{"compound": "GaP", "space_group": "R-3m, No. 166", "system": "-1.6% isotropic strain within the (10-10) plane", "method": "LDA", "volume [Å³ per atom]": 19.6, "lab value": "unstrained GaP (F-43m): volume = 20.24 Å³/atom (diffraction)"}
{"compound": "27R-SiC", "method": "PET-OMat-S (machine-learned potential)", "volume [Å³ per atom]": 10.5, "lab value": "volume = 10.34 Å³/atom (27-layer polytype, diffraction)"}
{"compound": "SnSi7", "space_group": "Pm", "method": "MACE-MPA-0 (machine-learned potential)", "volume [Å³ per atom]": 22.1}
{"compound": "In2O3", "space_group": "R3m, No. 160", "method": "PBE+D3", "volume [Å³ per atom]": 14.0, "lab value": "In2O3 (R-3c): volume = 12.61 Å³/atom (diffraction)"}
{"compound": "Ag2PbGeO4", "space_group": "P-3m1, No. 164", "system": "pressurized to 4 GPa", "method": "SevenNet-l3i5 (machine-learned potential)", "volume [Å³ per atom]": 14.9}
{"compound": "PbBi4Te7", "space_group": "P-3m1", "method": "PBE+D3(BJ)", "volume [Å³ per atom]": 33.7}
{"compound": "RuCoCu4Al6", "space_group": "P2/m, No. 10", "method": "MACE-MPA-0 (machine-learned potential)", "volume [Å³ per atom]": 13.8}
{"compound": "Ta4AlC3 MAX phase", "system": "-2.4% isotropic strain within the (0001) plane", "method": "CHGNet 0.3.0 (machine-learned potential)", "volume [Å³ per atom]": 12.7, "lab value": "unstrained Ta4AlC3 (P63/mmc): volume = 12.64 Å³/atom (293 K, diffraction)"}
{"compound": "NbNiSi", "space_group": "F-43m, No. 216", "method": "WC", "volume [Å³ per atom]": 14.8}
{"compound": "Cd2WMoO8", "space_group": "P2, No. 3", "system": "uniaxial strain ε = +2.4% along [001]", "method": "PBE+rVV10L", "volume [Å³ per atom]": 12.9}
{"compound": "Ba6GeSnO2", "space_group": "P4/mmm, No. 123", "method": "SevenNet-0 (machine-learned potential)", "volume [Å³ per atom]": 33.2}
{"compound": "CoCu", "space_group": "Cmmm, No. 65", "system": "pressurized to 10 GPa", "method": "MACE-MPA-0 (machine-learned potential)", "volume [Å³ per atom]": 11.0}
{"compound": "KSc3VP4", "space_group": "P-43m, No. 215", "system": "+1.2% isotropic strain within the (001) plane", "method": "PBEsol", "volume [Å³ per atom]": 26.7}
{"compound": "AlBNP", "space_group": "Amm2, No. 38", "method": "rVV10", "volume [Å³ per atom]": 15.8}
{"compound": "NaNF6", "space_group": "Fm-3m, No. 225", "method": "PBEsol", "remark": "doubtful", "volume [Å³ per atom]": 14.4}
{"compound": "hexagonal GeO2", "system": "uniaxial strain ε = -1.5% along [1-100]", "method": "rigid-ion Morse (force field)", "volume [Å³ per atom]": 16.3, "lab value": "unstrained GeO2 (P3121): volume = 13.54 Å³/atom (298 K, diffraction)"}
{"compound": "InGaAsSb", "space_group": "P3m1", "method": "PET-OMAD-S (machine-learned potential)", "volume [Å³ per atom]": 28.4}
{"compound": "LuYOsAu", "space_group": "F-43m", "method": "r²SCAN", "volume [Å³ per atom]": 20.5}
{"compound": "NiSc", "space_group": "Pm-3m, No. 221", "method": "PBEsol", "volume [Å³ per atom]": 15.2, "lab value": "volume = 15.94 Å³/atom (diffraction)"}
{"compound": "CdZnO2", "space_group": "R3m", "system": "+0.5% biaxial strain in the (11-20) plane", "method": "PBE", "volume [Å³ per atom]": 14.7}
{"compound": "Zr2Fe3Ge", "space_group": "P63/mmc, No. 194", "method": "CHGNet 0.3.0 (machine-learned potential)", "volume [Å³ per atom]": 14.9}
{"compound": "LaCuOS", "space_group": "P4/nmm, No. 129", "method": "MACE-MPA-0 (machine-learned potential)", "volume [Å³ per atom]": 17.1, "lab value": "volume = 17.00 Å³/atom (diffraction)"}
{"compound": "CdIn2Se2Te2", "space_group": "C2, No. 5", "system": "uniaxial strain ε = +1.5% along [100]", "method": "SevenNet-l3i5 (machine-learned potential)", "volume [Å³ per atom]": 34.3}
{"compound": "LiCaSb", "space_group": "P4/nmm, No. 129", "system": "+3% isotropic strain within the (001) plane", "method": "PET-OMat-S+D3(BJ) (machine-learned potential)", "volume [Å³ per atom]": 24.4}
{"compound": "BaSrTi2O6", "space_group": "Amm2", "system": "-1% uniaxial strain along [100]", "method": "rigid-ion Morse (force field)", "remark": "doubtful", "volume [Å³ per atom]": 12.4}
{"compound": "Ca3WO6", "space_group": "R-3, No. 148", "system": "-1% isotropic strain within the (0001) plane", "method": "PBEsol", "volume [Å³ per atom]": 13.6, "lab value": "unstrained Ca3WO6 (P21/c): volume = 12.91 Å³/atom (diffraction)"}
{"compound": "ordered PtS0.75Se1.25", "space_group": "P3m1, No. 156", "system": "P3m1 configuration, 38% heteroatomic pairs", "method": "r²SCAN+D3(BJ)", "volume [Å³ per atom]": 20.0}
{"compound": "InGa2AlO6", "space_group": "R3, No. 146", "method": "MACE-MPA-0 (machine-learned potential)", "volume [Å³ per atom]": 10.4}
{"compound": "ScNbO4", "space_group": "P-4m2, No. 115", "system": "pressurized to 5 GPa", "method": "PBE", "volume [Å³ per atom]": 10.5}
{"compound": "MnFePtNi9", "space_group": "P4mm, No. 99", "method": "PBEsol", "volume [Å³ per atom]": 11.0}
{"compound": "ordered HgSe0.5Te0.5", "space_group": "R3m, No. 160", "method": "PBE", "volume [Å³ per atom]": 34.2}
{"compound": "CaO", "system": "pressurized to 0.5 GPa", "method": "r²SCAN+D4", "volume [Å³ per atom]": 13.6, "lab value": "CaO (Fm-3m) at ambient pressure: volume = 13.92 Å³/atom (300 K, diffraction)"}